First-principles data

Compound, Symmetry, Case, Method, Remark, Theoretical band gap [eV], observed
Au2K2S4Sn, "P-1, #2", after r2SCAN+rVV10 structural relaxation, "r2SCAN+rVV10's gap plus its shift to 300 K, by r2SCAN's harmonic phonons, and in part a learned potential's expansion of a structure that it relaxed and DFT didn't", -, 1.70, band gap = 2.75 eV (triclinic)
Ga3Ge2Nd3O10S3, "P-62c, #190", -, B3LYP, 4f levels left out, 4.75, -
vacancy-ordered double perovskite Br6Cs2Te, "Fm-3m, #225", -, r2SCAN+D4, -, 2.19, "optical gap = 2.68 eV (powder, UV-visible absorption)"
β-AlF6K3, "I4/m, #87", -, HSEsol, -, 8.85, -
Na2O7Ti3, "P21/m, #11", -, HSE06, -, 4.89, "optical gap = 3.7 eV (pristine, undoped, UV-vis diffuse reflectance)"
LiOH, P4/nmm, -, HSE06+D3, -, 6.29, -
Cs2W3O9(TeO3), P63, -, revTPSS, -, 2.92, -
CdGe2Na2S6, "Cc, #9", -, vdW-DF3-opt2, -, 2.11, -
rhombohedral Br3CsGe, "R3m, #160", -, r2SCAN0, -, 2.97, -
triclinic CuO4W, -, -, B3LYP, -, 3.57, band gap = 2.3 eV
AgSe2Tl, "P-31m, #162", -, r2SCANh, -, 0.00, AgSe2Tl (phase not stated): band gap = 0.72 eV
AuCdCsS2, "Cmme, #67", after r2SCAN+rVV10 structural relaxation, "G0W0@r2SCAN, plus r2SCAN's shift by spin-orbit coupling", -, 3.53, AuCdCsS2 (orthorhombic): band gap = 3.06 eV
alpha-ThSi2-type LaSi2, "I41/amd, #141", geometry optimized with r2SCAN, LAK, -, 0.00, "band gap = 0 eV (a metal, no gap)"
orthorhombic AgNbO3, "Pbcm, #57", geometry optimized with r2SCAN, G0W0@PBE, -, 3.25, "band gap = 2.8 eV (polycrystal, UV-vis absorption)"
Ge-I, -, -, PBE+D3, -, 0.00, -
pyrite-type RuSe2, -, -, RPBE, -, 0.32, "optical gap = 1.0 eV (pyrite, polycrystal)"
wurtzite MgTe, "P63mc, #186", after r2SCAN+rVV10 structural relaxation, LC-ωPBE, -, 7.91, "band gap = 3.49 eV (β, wurtzite, direct)"
Zn3In2S6, P3m1, -, PBE+D3, -, 0.14, "band gap = 2.74 eV (powder, diffuse reflectance)"
K2PdSe10, Pbam, -, PBE0, -, 2.54, -
InSb2Se4Br, C2/m, on the r2SCAN+rVV10 structure, DD-r2SCANH with spin-orbit coupling, -, 1.59, band gap = 1.35 eV (UV-vis diffuse reflectance)
cubic O3Sc2, "Ia-3, #206", geometry optimized with r2SCAN, PBEsol with its own U and V, -, 5.07, band gap = 6.3 eV (bixbyite)
pseudo-hollandite Cr5Se8Tl, -, geometry optimized with r2SCAN, HSE06, -, 0.89, -
gamma-N4Si3, -, -, B3LYP, -, 5.27, band gap = 4.8 eV (c (cubic))
CdGeP2 chalcopyrite, -, geometry optimized with r2SCAN, DD-RSH-CAM with spin-orbit coupling, -, 1.70, band gap = 1.8 eV